PET-OMat-S (machine-learned potential) run on PbCdS2 (P3m1) finished: volume = 30.8 Å³ per atom
MACE-MPA-0 (machine-learned potential) run on hcp copper, (11-20) plane strained biaxially by +2% finished: lowest optical phonon at the zone centre (negative if imaginary) = 89.98 cm⁻¹
DFT (LDA) run on Ru2FeSn (Fm-3m) finished: density of states within about 0.2 eV of the Fermi level = 0.843 states/eV per atom, mean Fermi velocity = 2.973 10⁵ m/s, spin polarisation near the Fermi level = 38.82 %, largest spin moment on one atom = 2.947 μB; vs experiment: ordered moment 3.16 μB (for Fe, 15 K, neutron powder diffraction)
r²SCAN+rVV10 run on PtIrGeSi (Pmn2_1), ε_[010] = -2%, uniaxial finished: density of states within about 0.2 eV of the Fermi level = 0.129 states/eV per atom
PBE+U run on Tl2MnSiO5 (P4/nmm) finished: magnetic moment = 0.00 μB per atom
DFT-PBEsol run on Ba2AgSb (Fm-3m) (remark: without LO-TO splitting) finished: highest zone-center phonon = 95 cm⁻¹
DFT-PBEsol run on TaWN2 (Pmm2), lattice fixed to that of VWN2 finished: mean distance to the nearest neighbour = 2.115 Å, mean distance from the Ta site to its 6 nearest neighbours = 2.123 Å
DFT-PBEsol run on ScAl5N6 (P3m1) finished: hole mass (harmonic mean over directions) = 1.393 m_e, shear modulus (Hill average) = 87.49 GPa, Young's modulus (Hill average) = 227.3 GPa, elastic constant C11 = 337.6 GPa, elastic constant C12 = 125.4 GPa
PBE+D3(BJ) run on silicon dioxide (Fd-3m), ε_[001] = +3.6%, uniaxial (remark: doubtful) finished: hole mass (harmonic mean over directions) = 1.401 m_e
DFT (r2SCAN) run on ordered PbZr0.5Ti0.5O3 (Pmm2), input geometry: Pmm2, No. 25 (remark: doubtful) finished: electron effective mass = 1.16 electron masses
DFT (r2SCAN) run on wurtzite gallium(III) arsenide (P6_3mc) finished: volume = 22.9 Å³ per atom; vs experiment: GaAs (F-43m): volume 22.59 Å³/atom (diffraction)
DFT (r2SCAN) run on eta-Cu2In, lattice fixed to that of Ni2In finished: density of states within about 0.2 eV of the Fermi level = 0.165 states/eV per atom